Vashishta (force field) run on high cristobalite (SiO₂), -2.4% uniaxial strain along [111] (remark: without LO-TO splitting) finished: ω_max(Γ) = 596 cm⁻¹; vs experiment: unstrained SiO2 (rutile (stishovite), P42/mnm): highest zone-centre phonon = 967 cm⁻¹ (Raman scattering)
PBEsol run on tetragonal HgP₂ (space group P4₃2₁2) (remark: without LO-TO splitting) finished: ω_max(Γ) = 461 cm⁻¹
GFN1-xTB (tight binding) run on rhombohedral Ga₃Al₂P₅ (space group R3m) (remark: without LO-TO splitting) finished: ω_max(Γ) = 404 cm⁻¹
PET-OMAD-S (machine-learned potential) run on orthorhombic BaLaAl₈ (space group Cmmm) (remark: without LO-TO splitting) finished: ω_max(Γ) = 363 cm⁻¹